| crystal | symmetry | case | functional | theoretical bandgap energy [eV] | observed |
|---|---|---|---|---|---|
| stannous selenide | - | atomically thin sheet | optB86b-vdW | 0.9 | - |
| B27 iron monoboride | - | -0.75% equibiaxial strain in (001) | GGA-PBE | 0.0 | unstrained FeB (Pnma): band gap 0 eV (a metal, no gap) |
| rhombohedral Ag3SbO3 | R3c | - | PBE+D3 | 1.8 | - |
| 2H-WSSe | P6_3mc | +2% equibiaxial strain in (0001) | r²SCAN | 0.8 | WSSe (P3m1): optical gap 1.89 eV (film, 1 layer, 4 K, reflectance contrast and photoluminescence) |
| cubic Na2LiAlH6 | Fm-3m | +1% uniaxial deformation along [110] | HSE06@PBE | 3.7 | - |
| gallium monosulfide | - | atomically thin sheet | GGA-PBEsol | 2.5 | - |
| MgO | P42/mnm | +1% uniaxial strain along [001] | GW (G0W0@PBEsol) | 5.6 | unstrained MgO (Fm-3m): band gap 7.8 eV (direct) |
| monoclinic Ti2TaNbSi8 | Pm | - | GGA-PBEsol | 0.0 | - |